{"formula": "MgHfO3", "sg": "P4mm", "xc": "r²SCAN", "atomic volume [A^3/atom]": 13.7}
{"formula": "NaAg3Al", "sg": "P6/mmm", "xc": "PET-MAD-S 1.6 (machine-learned potential)", "elastic stiffness c11 [GPa]": 108.0, "elastic stiffness c12 [GPa]": 42.96, "elastic stiffness c13 [GPa]": 36.39, "elastic stiffness c33 [GPa]": 139.0, "elastic stiffness c44 [GPa]": -1.72}
{"formula": "paraelectric hexagonal YGaO3", "xc": "LDA", "remark": "doubtful: it includes the strain energy of another functional's geometry", "structural energy difference relative to the Pnma form [meV/atom]": 45.32}
{"formula": "Ni2CuSn", "sg": "F-43m", "case": "P = 8 GPa", "xc": "PBE", "atomic volume [A^3/atom]": 12.9, "experiment": "Ni2CuSn (Fm-3m) at ambient pressure: volume 13.05 Å³/atom (diffraction)"}
{"formula": "CdHgSSe", "sg": "P3m1", "xc": "optB88-vdW", "atomic volume [A^3/atom]": 28.7}
{"formula": "Li8Se3O", "sg": "Pm-3m", "case": "fixed Li8S3O cell", "xc": "RPBE", "electron effective mass m* [m₀]": 0.44}
{"formula": "GaTe", "case": "two-dimensional structure", "xc": "PET-OMAD-S (machine-learned potential)", "mean 2D Young's modulus [N/m]": 54.51}
{"formula": "ordered Ti0.5Zr0.5N", "sg": "P-6m2", "case": "+1% isotropic strain within the (10-10) plane", "xc": "revTPSS", "average DOS within approximately ±0.2 eV of the Fermi level [states/eV per atom]": 0.274, "average band velocity magnitude at EF [10⁵ m/s]": 5.375}
{"formula": "Li2NbBiS6", "sg": "R-3", "xc": "PBEsol", "ρ [g cm⁻³]": 4.115, "mean nearest-neighbour distance [angstrom]": 2.449, "unit-cell parameter a [angstrom]": 6.302, "unit-cell parameter c [angstrom]": 17.88, "⟨dNN⟩ (S site, 3-fold coordination) [angstrom]": 2.513}
{"formula": "Ba3FeN3", "sg": "P63/m", "case": "-1.5% biaxial strain in the (0001) plane", "xc": "PBEsol", "average DOS within approximately ±0.4 eV of the Fermi level [states/eV per atom]": 0.339, "largest atomic spin magnetic moment [μ_B]": 1.434, "strain energy [meV/atom]": 2.693, "⟨σ∥⟩ (tension positive) [GPa]": -1.373}
{"formula": "ordered Hg0.5Zn0.5Te", "sg": "R3m", "xc": "PBEsol", "atomic volume [A^3/atom]": 31.0}
{"formula": "Ruddlesden-Popper Sr2ZrO4", "case": "-2.4% [001] uniaxial strain", "xc": "LDA", "atomic volume [A^3/atom]": 14.7}
{"formula": "SrGeCO", "sg": "R3m", "xc": "LAK", "average DOS within approximately ±0.2 eV of the Fermi level [states/eV per atom]": 1.165, "average band velocity magnitude at EF [10⁵ m/s]": 1.622}
{"formula": "wurtzite AlN", "case": "-1% isotropic strain within the (10-10) plane", "xc": "PBE", "directional harmonic mean hole mass ⟨1/mh*⟩⁻¹ [m₀]": 0.664, "strain energy [meV/atom]": 2.721, "⟨σ∥⟩ (tension positive) [GPa]": -4.020}
{"formula": "SiO2", "sg": "P6322", "xc": "PBE", "remark": "doubtful", "directional harmonic mean hole mass ⟨1/mh*⟩⁻¹ [m₀]": 1.711}
{"formula": "Mg7S3Se2Te2", "sg": "Imm2", "xc": "SevenNet-l3i5 (machine-learned potential)", "heat of formation [eV/atom]": -1.19}
{"formula": "Na2Li2AsBr", "sg": "R3m", "xc": "PBEsol", "atomic volume [A^3/atom]": 25.2}
{"formula": "CdMnSe2", "sg": "Pm", "case": "+1% isotropic strain within the (100) plane", "xc": "mBJ", "net spin moment [Bohr magnetons per atom]": 0.00}
{"formula": "TiReS2Se2", "sg": "Pm", "case": "+2% isotropic strain within the (001) plane", "xc": "LDA", "average DOS within approximately ±0.4 eV of the Fermi level [states/eV per atom]": 0.529}
{"formula": "ordered In0.5Ga0.5Se", "case": "two-dimensional structure, fixed InGaS2 cell", "xc": "HSE06@PBE", "remark": "doubtful", "electron affinity (EA) [eV]": 3.62}
{"formula": "Zr3Si3N8", "sg": "R3", "xc": "PBEsol", "directional harmonic mean hole mass ⟨1/mh*⟩⁻¹ [m₀]": 1.352}
{"formula": "NaFeAlF6", "sg": "Imma", "xc": "r²SCAN", "largest atomic spin magnetic moment [μ_B]": 3.720}
{"formula": "InAlPSb", "sg": "P3m1", "xc": "PBEsol", "average DOS within approximately ±0.2 eV of the Fermi level [states/eV per atom]": 0.084}
{"formula": "Na2S", "sg": "P63/mmc", "case": "P = 8 GPa", "xc": "HSE06@PBE", "calculated Eg^dir [eV]": 3.356}